Within DFT (r2SCAN), NaAgIn2S2Te2 in C2 is found to have an atomic volume of 29.9 Å³/atom. MgAcSiBr in R-3m, No. 166 was studied in r²SCAN+D3(BJ), where its atomic volume equals 30.5 Å³/atom. Within PET-MAD-S 1.6 (machine-learned potential), Fr2BaCl4 in I4/mmm, No. 139 is found to have an atomic volume of 45.5 Å³/atom. KSe8 in I-4m2, No. 119 was studied in SevenNet-0 (machine-learned potential), where its atomic volume equals 36.2 Å³/atom. YLu3O8 in Cm, No. 8 was studied in hybrid DFT (HSE06), where its atomic volume equals 12.4 Å³/atom. SrRh2Sn2 in Fmmm, No. 69 was studied in PET-MAD-S 1.6 (machine-learned potential), where its atomic volume equals 22.8 Å³/atom. Cd2HgSTe2 in P3m1, No. 156 was studied in DFT (r2SCAN), where its atomic volume equals 31.9 Å³/atom. Within DFT-LDA, Li5AgCu4 in Cmmm, No. 65 (-0.75% uniaxial strain along [100]) is found to have an atomic volume of 12.6 Å³/atom. HgMoO4 in C2/c was studied in DFT (r2SCAN), where its atomic volume equals 13.8 Å³/atom. In the lab, it shows a volume of 13.58 Å³/atom (diffraction). montroydite (mercury monoxide) in Pnma, No. 62 (+1% biaxial strain in the (001) plane) was studied in rVV10, where its atomic volume equals 17.2 Å³/atom. Measurements on unstrained HgO (Pnma) find a volume of 16.07 Å³/atom (diffraction). Within HSE06+D3, WMoSe4 in Cm, No. 8 (at 4 GPa) is found to have an atomic volume of 18.7 Å³/atom. Within DFT (PBEsol), lutetium monoxide (LuO) in P63/mmc, No. 194 is found to have an atomic volume of 12.7 Å³/atom. Within r²SCAN+rVV10, beta-zirconium nitride bromide is found to have an atomic volume of 18.7 Å³/atom. Measurements on ZrNBr (Pmmn) find a volume of 21.37 Å³/atom (diffraction). Within PET-OMat-S (machine-learned potential), WMo3N4 in Cmm2 is found to have an atomic volume of 10.2 Å³/atom. Mg3Sc6HfTi2 in Cmmm, No. 65 was studied in PET-MAD-S 1.6 (machine-learned potential), where its atomic volume equals 22.7 Å³/atom. Within hybrid DFT (HSE06), Ir4Ni2AlIn5 in I4/mmm, No. 139 is found to have an atomic volume of 15.6 Å³/atom. Within DFT (r2SCAN), Zr4Ru in I4/m, No. 87 is found to have an atomic volume of 20.7 Å³/atom. NaRhSe2 in P-3m1, No. 164 was studied in DFT (PBEsol), where its atomic volume equals 20.2 Å³/atom. Within rVV10, Ti3SSe5 in P3m1, No. 156 (at 2 GPa) is found to have an atomic volume of 21.0 Å³/atom. Within DFT (r2SCAN), BePbSb2 in I-42d, No. 122 (-1% biaxial strain in the (100) plane) is found to have an atomic volume of 29.0 Å³/atom. Within DFT (PBEsol), Ti6Al2O in Fm-3m, No. 225 is found to have an atomic volume of 14.7 Å³/atom. Within rev-vdW-DF2, beryllium selenide (BeSe) in P4/nmm, No. 129 is found to have an atomic volume of 18.5 Å³/atom. Na2LaTlI6 in R3, No. 146 (at 1 GPa) was studied in DFT (PBEsol), where its atomic volume equals 39.0 Å³/atom. dinickel germanide (Ni2Ge) in P63/mmc, No. 194 (+1% biaxial strain in the (0001) plane) was studied in MS-PBEl, where its atomic volume equals 11.6 Å³/atom.